Calculated properties

PET-OMat-S (machine-learned potential) run on PdAl [Pmmn] finished: lowest zone-center optical phonon frequency (negative if imaginary) = 75.90 cm^-1
MACE-MPA-0 (machine-learned potential) run on TaRuCo [P63/mmc], +3% uniaxial strain along [0001] finished: lowest zone-center optical phonon frequency (negative if imaginary) = 81.56 cm^-1
PBEsol run on MnRuPtAl [F-43m] finished: lowest zone-center optical phonon frequency (negative if imaginary) = 171.8 cm^-1
PBEsol run on 2H-SiC, +2.4% shear strain between [11-20] and [1-100] finished: lowest zone-center optical phonon frequency (negative if imaginary) = 251.4 cm^-1
r2SCAN run on chalcopyrite MgSiP2, +2% uniaxial strain along [110] finished: lowest zone-center optical phonon frequency (negative if imaginary) = 133.9 cm^-1, average high-frequency dielectric constant = 7.755, n_avg (long-wavelength limit, mean over directions) = 2.785; vs observed: unstrained MgSiP2 (I-42d): electronic permittivity = 7.622 (single crystal, along c, ellipsometry)
r2SCAN run on BaLaNi2P2 [P-3m1], on the lattice of BaLaNi2As2 finished: lowest zone-center optical phonon frequency (negative if imaginary) = 65.67 cm^-1
PBEsol run on TaNb3C2Sb2 [P3m1] finished: lowest zone-center optical phonon frequency (negative if imaginary) = 77.28 cm^-1
SevenNet-0 (machine-learned potential) run on Mg2Cd3Se3Te2 [R3m] finished: lowest zone-center optical phonon frequency (negative if imaginary) = 23.16 cm^-1
MACE-MPA-0 (machine-learned potential) run on InAl2GaBAs5 [Cm], +3% biaxial strain in the (001) plane finished: lowest zone-center optical phonon frequency (negative if imaginary) = 53.76 cm^-1
PBEsol run on MgZn3Ge4As8 [P1], on the lattice of MgZn3Si4As8 finished: lowest zone-center optical phonon frequency (negative if imaginary) = 42.60 cm^-1
r2SCAN run on ZnNbPt2 [P4/mmm], on the lattice of MgNbPt2 finished: lowest zone-center optical phonon frequency (negative if imaginary) = 79.50 cm^-1
PBEsol run on CdV2Te4 [C2/m] finished: lowest zone-center optical phonon frequency (negative if imaginary) = 51.08 cm^-1
HSE03+SOC run on Cs2KRbTe2 [P-4m2] finished: lowest zone-center optical phonon frequency (negative if imaginary) = 34.48 cm^-1
CHGNet 0.3.0 (machine-learned potential) run on L21 FeCo2Ga, -0.75% uniaxial strain along [111] finished: lowest zone-center optical phonon frequency (negative if imaginary) = 135.4 cm^-1
HISS+SOC run on MgSb2O6 [C2/m] finished: lowest zone-center optical phonon frequency (negative if imaginary) = -72.50 cm^-1
BLYP run on NaHg2GaS4 [I-42m] finished: lowest zone-center optical phonon frequency (negative if imaginary) = 23.62 cm^-1